At the HSEsol level, Gd6 O12 Te1 in R-3, No. 148 shows an electron effective mass of 0.62 electron masses. According to PBEsol, Bi1 Sn2 Sr1 in P4/mmm, No. 123 (remark: doubtful) has a mean Fermi velocity of 6.307 10⁵ m/s. According to HSE06, Al in P6/mmm, No. 191 has a volume of 17.0 Å³ per atom. Experimentally, Al (Fm-3m) has a volume of 16.41 Å³/atom (diffraction). At the LDA level, 10H-SiC in P3m1, No. 156 (uniaxial [0001] strain of -0.5%) shows a calculated smallest direct gap of 3.078 eV. Measurements on unstrained SiC (cubic, F-43m) find a smallest direct gap of 6.0 eV (300 K). According to vdW-DF2, P2 Si1 Zn1 in Pna21, No. 33 has a formation energy of -0.33 eV per atom. In experiments on P2 Si1 Zn1 (I-42d), the formation enthalpy is -123.9 kJ/mol. At the r2SCAN+rVV10 level, Cl2 Co3 I1 N1 in Pm, No. 6 shows a mean distance to the nearest neighbour of 2.060 Å, a lattice constant a of 5.741 Å and a mean distance from the Co site to its first shell of neighbours of 1.812 Å. According to sX-LDA, AsTaO4 in Pnc2 has a calculated band gap of 3.67 eV. At the SCAN level, Al1 Mn1 Mo1 W1 in F-43m, No. 216 shows a volume of 14.6 Å³ per atom. At the LDA level, L12 Pd3Sn in Pm-3m, No. 221 ((111)-plane biaxial strain: -1.5%) shows a lowest optical phonon at the zone centre (negative if imaginary) of 115.5 cm⁻¹. According to PBEsol, ordered Zr0.5Ti0.5GeO4 in Immm, No. 71 (P = 2.5 GPa) (remark: without LO-TO splitting) has a highest zone-center phonon of 819 cm⁻¹. At the PBEsol level, ordered Al0.25In0.75P0.5As0.25Sb0.25 in P1, No. 1 (uniaxial [010] strain of +1%) shows a lowest optical phonon at the zone centre (negative if imaginary) of 54.74 cm⁻¹. At the PET-OMat-S (machine-learned potential) level, N1 Sc2 Sn1 Ti1 in P4/mmm, No. 123 shows a volume of 16.9 Å³ per atom.